At the DFT-PBEsol level, Mg<sub>2</sub>GeS<sub>4</sub> (Fd-3m) shows a lowest zone-center optical phonon frequency (negative if imaginary) of 98.68 1/cm. At the DFT-r2SCAN level, ordered InP<sub>0.25</sub>Sb<sub>0.75</sub> (I-42m) shows a Debye temperature from elastic wave velocities of 223.1 K. At the DFT-HSE06 level, Pb<sub>2</sub>P<sub>2</sub>O<sub>7</sub> (C2/m) (remark: doubtful: it includes the strain energy of another functional's geometry) shows an E<sub>f</sub> of -2.0 eV/atom. At the DFT (LDA) level, V4Pd (Fmmm) shows a density of electronic states g(E) within roughly 0.2 eV on either side of the Fermi level of 1.261 states/eV per atom. At the DFT-PBEsol level, ordered In<sub>0.5</sub>Ga<sub>0.5</sub>TaO<sub>4</sub> (Cm) shows an E<sub>f</sub> of -2.4 eV/atom. At the SevenNet-0 (machine-learned potential) level, PdZr<sub>2</sub>Si<sub>2</sub> (P4/mbm) shows a lowest zone-center optical phonon frequency (negative if imaginary) of 47.58 1/cm. According to DFT-PBEsol, Rb2TlBr3 (Immm) (on the lattice of K2TlBr3) has a K<sub>0</sub> of 24 GPa. At the MACE-MPA-0 (machine-learned potential) level, Ni<sub>2</sub>MnNb (I4/mmm) shows a lowest zone-center optical phonon frequency (negative if imaginary) of 157.7 1/cm. At the DFT-PBEsol level, Y5Sc3Sb6As2 (R-3m) shows an atomic volume of 26 Å³ per atom. At the DD-r2SCANH level, C<sub>7</sub>H<sub>5</sub>IO<sub>2</sub> (P2<sub>1</sub>) (at 1.5 GPa) shows a calculated E<sub>gap</sub> of 3.7 eV. According to MS2, Ba3CaTe4 (P4/mmm) has a calculated E<sub>gap</sub> of 1.7 eV. According to DFT-r2SCAN, Al<sub>3</sub>PdRh<sub>2</sub>Hf<sub>3</sub> (P-62m) (biaxial ε<sub>∥</sub> = -2%, (0001) plane) has a density of electronic states g(E) within roughly 0.2 eV on either side of the Fermi level of 0.431 states/eV per atom and an average in-plane stress (tensile positive) of -3.256 GPa. Experiment gives CoVSi (Pnma) a volume of 12.23 Å³/atom (293 K, diffraction). At the r2SCAN-L level, CoVSi (R-3m) shows an atomic volume of 13 Å³ per atom. According to DFT-HSE06, TlSc<sub>3</sub>O (Pm-3m) has a calculated E<sub>gap</sub> of 0.0 eV. At the DFT-PBEsol level, InCdSbSe (R3m) shows a K<sub>0</sub> of 46 GPa. According to DFT-r2SCAN, Pt<sub>3</sub>NiTe<sub>4</sub> (Fmmm) (+3% (001) biaxial strain, out-of-plane dimension fixed) has a mean NN distance of 2.594 Å, a d<sub>min</sub>(Ni–first shell) of 2.562 Å and a maximum distance from Ni to its first-shell neighbors of 2.562 Å. According to HSE06+D3(BJ), C<sub>4</sub>H<sub>21</sub>NO<sub>6</sub> (P2<sub>1</sub>/m) (remark: doubtful) has a harmonic mean of the directional hole effective masses of 4.944 m_e. At the DFT-HSE06 level, TaGa<sub>2</sub>SbO<sub>8</sub> (Cmmm) (at 12 GPa) shows a calculated direct band gap of 3.808 eV. According to r2SCAN+SOC, Au<sub>4</sub>Pt<sub>2</sub>Ca (I4/mmm) (+2.4% uniaxial deformation along [110]) has a density of electronic states g(E) within roughly 0.2 eV on either side of the Fermi level of 0.420 states/eV per atom. At the DFT-HSE06 level, Bi<sub>4</sub>Pt<sub>4</sub>Zr<sub>2</sub>Hf (C2) shows a calculated E<sub>gap</sub> of 0.8 eV. At the SevenNet-0 (machine-learned potential) level, MnWTi (I4mm) (biaxial ε<sub>∥</sub> = +1%, (110) plane) (remark: doubtful: it relaxed to a cell whose proportions differ from the given one's by over 8%) shows a strain energy per atom of 2.119 meV per atom and an average in-plane stress (tensile positive) of 2.153 GPa. At the DFT-r2SCAN level, Ba2Ag2SnSe4S (Cm) (remark: doubtful: it includes the strain energy of another functional's geometry) shows an E<sub>f</sub> of -1.1 eV/atom. According to rVV10, PtSnVSe<sub>6</sub> (Cm) (alternating spin-up and spin-down (110) planes) has a density of electronic states g(E) within roughly 0.4 eV on either side of the Fermi level of 0.556 states/eV per atom, a maximum atom-resolved spin moment of 1.325 μB and a ΔE with respect to the FM-initialized state of 40.13 meV per V atom. At the vdW-DF2 level, YCaSe<sub>2</sub> (R-3m) shows a density of electronic states g(E) within roughly 0.2 eV on either side of the Fermi level of 0.446 states/eV per atom and a mean Fermi speed of 5.332 10⁵ m/s.